Computed values

formula & symmetry & case & functional & remark & highest optical phonon frequency at Γ [cm⁻¹] & experimental value \\
\hline
ordered Ga$_{0.25}$Al$_{0.75}$N & P$\bar{4}$m2, no. 115 & at 5 GPa & DFT-PBEsol & without LO-TO splitting & 833 & - \\
zinc germanium nitride & R3m, no. 160 & uniaxial strain ε = +2% along [0001] & DFT-PBEsol & without LO-TO splitting & 753 & unstrained ZnGeN2 (Pna21): highest zone-centre phonon 785.9 cm⁻¹ (single crystal, polarized micro-Raman) \\
ordered PbHf$_{0.5}$Ti$_{0.5}$O$_{3}$ & P4mm, no. 99 & -0.75% isotropic strain within the (100) plane & DFT-PBE & without LO-TO splitting & 754 & - \\
wurtzite lithium chloride & - & -2.4% (0001) biaxial strain, out-of-plane dimension fixed & DFT-PBEsol & without LO-TO splitting & 409 & LiCl (Fm-3m): highest zone-centre phonon 201 cm⁻¹ (film, far-infrared transmission) \\
Sr7CaZr8O24 & Pm-3m & - & MACE-MPA-0 (machine-learned potential) & without LO-TO splitting & 816 & - \\
Pb$_{2}$AlBiO$_{6}$ & P4/mmm, no. 123 & - & DFT (LDA) & without LO-TO splitting & 787 & - \\
ordered Mg$_{0.5}$Hg$_{0.5}$Se$_{0.5}$Te$_{0.5}$ & R3m, no. 160 & - & PET-OMAD-S (machine-learned potential) & without LO-TO splitting & 242 & - \\
Ga4N3P & Amm2 & - & GFN1-xTB (tight binding) & without LO-TO splitting & 437 & - \\
LuBiAl2O6 & P4/mmm & at 5 GPa & MACE-MPA-0+D3(BJ) (machine-learned potential) & without LO-TO splitting & 820 & - \\
YLi3 & Fm-3m & - & rev-vdW-DF2 & without LO-TO splitting & 320 & - \\
ordered AlP$_{0.5}$As$_{0.5}$ & P3m1, no. 156 & -3% isotropic strain within the (11$\bar{2}$0) plane & DFT-PBEsol & without LO-TO splitting & 474 & - \\
Ga$_{2}$AlP$_{3}$ & P3m1, no. 156 & -1% isotropic strain within the (0001) plane & GFN1-xTB (tight binding) & without LO-TO splitting & 382 & - \\
strontium zirconate & Pm$\bar{3}$m, no. 221 & in the SrTiO$_{3}$ lattice & PET-OMAD-S+D3(BJ) (machine-learned potential) & without LO-TO splitting & 867 & - \\
L12 Pd3Sn & Pm-3m & -0.5% uniaxial strain along [111] & DFT-PBEsol & without LO-TO splitting & 208 & - \\
SnGe$_{4}$Si$_{7}$ & Cm, no. 8 & - & GFN1-xTB (tight binding) & without LO-TO splitting & 449 & - \\
InAlC & F-43m & - & r2SCAN+SOC & without LO-TO splitting & 216 & - \\